Task: estimate the GGA-PBE result for Ta3Se4 (space group C2/m).
Answer: computed band gap 0.0 eV

Measurements on unstrained Fe0.5Ni0.5 (alloy, Fm-3m) find a saturation moment per atom of 1.65 μB (magnetisation).
Task: estimate the GGA-PBEsol result for NiFe (space group R-3m) (+1.5% biaxial strain in the (0001) plane).
Answer: magnetic moment 1.6 μB/atom

In the lab, unstrained KTaO3 (perovskite, Pm-3m) shows an electron mass of 0.8 m_e (density-of-states, Seebeck coefficient).
Task: estimate the revPBE result for KTaO3 (space group Pm-3m) (+2.4% biaxial strain in the (111) plane) (remark: doubtful: the result may have an error that comes from the set-up or the analysis).
Answer: electron effective mass 0.41 m_e

Task: estimate the MACE-MPA-0 (machine-learned potential) result for δ-Ni5Ga3.
Answer: formation energy -0.4 eV/atom

Task: estimate the r²SCAN result for barium iron niobate (space group Fm-3m) (remark: doubtful).
Answer: electron effective mass 0.73 m_e

Q: What does PET-MAD-S 1.6 (machine-learned potential) give for GaAl3PAs3 (space group R3m) (+2% biaxial strain in the (0001) plane)?
A: The energy relative to the unstrained cell is 8.689 meV/atom and the mean in-plane stress, positive in tension is 3.014 GPa.

Task: estimate the GW (G₀W₀@PBE) result for tetragonal lead titanate.
Answer: computed smallest direct gap 3.998 eV

Task: estimate the revPBE result for La2MnAlO6 (space group C2/m) (remark: doubtful: it includes the strain energy of another functional's geometry).
Answer: formation energy -2.7 eV/atom

Q: What does optB88-vdW give for Ti3AuC (space group Pm-3m)?
A: The density of states within about 0.2 eV of the Fermi level is 0.542 states/eV per atom, the shear modulus (Hill average) is 104.2 GPa, the Young's modulus (Hill average) is 260.9 GPa, the elastic constant C11 is 362.6 GPa, the elastic constant C12 is 81.17 GPa and the elastic constant C44 is 85.11 GPa.

Task: estimate the HSEsol result for NaAg3Li4S4 (space group P-43m) (-1% biaxial strain in the (001) plane).
Answer: computed band gap 2.0 eV

Q: What does rev-vdW-DF2 give for Ge7Si5 (space group Cm)?
A: The hole mass (harmonic mean over directions) is 0.125 m_e.

Q: What does PW91 give for Cd2ZnS3 (space group I-4m2)?
A: The computed band gap is 1.3 eV.

Q: What does GGA-PBE give for ordered ZnS0.5Se0.5 (space group P63mc)?
A: The formation energy is -0.7 eV/atom.

Task: estimate the GGA-PBE result for MnHg2Ge2 (space group Fmmm) (remark: not the ground state).
Answer: density of states within about 0.2 eV of the Fermi level 0.368 states/eV per atom, spin polarisation near the Fermi level 50.77 % and largest spin moment on one atom 0.840 μB

In the lab, Cu (Fm-3m) shows a shear modulus of 48.3 GPa (293 K, isotropic aggregate), a Young's modulus of 120 GPa (hard drawn), a C11 of 169 GPa (cubic, single crystal, 298 K, adiabatic), a C12 of 121.4 GPa (fcc), a C44 of 75.7 GPa (single crystal, 298 K) and a Poisson's ratio of 0.35 (annealed).
Task: estimate the SevenNet-l3i5 (machine-learned potential) result for face-centered cubic copper.
Answer: shear modulus (Hill average) 40.25 GPa, Young's modulus (Hill average) 111.2 GPa, elastic constant C11 182.6 GPa, elastic constant C12 141.8 GPa, elastic constant C44 63.26 GPa and Poisson's ratio (Hill average) 0.381

As measured, InN (P63mc) has a volume of 15.39 Å³/atom (diffraction).
Q: What does GGA-PBEsol give for hexagonal indium nitride?
A: The volume is 15 Å³/atom.

Task: estimate the GGA-PBEsol result for WMo5N6 (space group C2/m) (+2% uniaxial strain along [010]).
Answer: density of states within about 0.4 eV of the Fermi level 0.468 states/eV per atom, energy relative to the unstrained cell 5.926 meV/atom and uniaxial stress, positive in tension 9.399 GPa

Task: estimate the MACE-MPA-0+D3(BJ) (machine-learned potential) result for In2Hf2O7 (space group C2/m) (remark: without LO-TO splitting).
Answer: highest zone-center phonon 841 cm-1

Task: estimate the PET-OMAD-S (machine-learned potential) result for AlGa3Sb4 (space group Cm).
Answer: volume 29 Å³/atom

Task: estimate the GGA-PBE result for NiCoPt6 (space group P4mm) (remark: not the ground state).
Answer: magnetic moment 0.0 μB/atom

Task: estimate the GGA-PBEsol result for CsRbBr2 (space group P4/mmm).
Answer: computed band gap 4.1 eV

Q: What does PET-OMat-S (machine-learned potential) give for LaPt3B (space group Pm-3m) (at 4 GPa)?
A: The volume is 17 Å³/atom.

Q: What does rVV10 give for a 2D slab of GeSb2Se2Te2 (+2% uniaxial strain in its plane, at right angles to a shortest lattice vector, other dimensions held) (remark: doubtful: the gap is so narrow that the bands may be inverted)?
A: The electron effective mass is 0.10 m_e.

Q: What does r²SCAN give for SnGe3 (space group R3m) (+1.5% shear strain between [0001] and [1-100])?
A: The density of states within about 0.2 eV of the Fermi level is 0.036 states/eV per atom, the energy relative to the unstrained cell is 0.688 meV/atom and the shear stress is 0.563 GPa.